First-principles data

LDA run on Ru-Ni-Co compound RuNiCo2 in P4/mmm, #123 finished: density of states within about 0.2 eV of the Fermi level = 1.472 states/eV per atom, mean Fermi velocity = 2.714 10⁵ m/s, spin polarisation near the Fermi level = 3.72 %, largest spin moment on one atom = 1.206 μB
r²SCAN run on As2GaIn3P2 in Cm, #8, -0.5% uniaxial deformation along [010] finished: longest distance from In to its first shell of neighbours = 2.644 Å, mean transverse strain = 0.129 %
PET-MAD-S 1.6 (machine-learned potential) run on W2CSi in P-6m2 finished: elastic constant C44 = 194.5 GPa, Poisson's ratio (Hill average) = 0.275, longitudinal speed of sound in a polycrystal = 5.915 km/s, transverse speed of sound in a polycrystal = 3.294 km/s, elastic Debye temperature = 470.5 K
PBEsol run on GeSi in Pm, #6, -2% uniaxial deformation along [001] finished: volume = 21.2 Å³/atom
PBE+D3(BJ) run on CSi in Pmma, #51 finished: density of states within about 0.2 eV of the Fermi level = 0.205 states/eV per atom, mean Fermi velocity = 8.020 10⁵ m/s
r²SCAN run on C2SiW in P3m1, #156 finished: bulk modulus = 245 GPa
non-SCC DFTB (tight binding) run on O2Si in C2/c, #15 finished: volume = 13.9 Å³/atom; vs lab value: O2Si (P3221): volume = 12.54 Å³/atom (diffraction)
PET-MAD-S 1.6 (machine-learned potential) run on GeN8Si5 in Pm, #6, (100) biaxial strain, ε = -2.4% finished: volume = 10.4 Å³/atom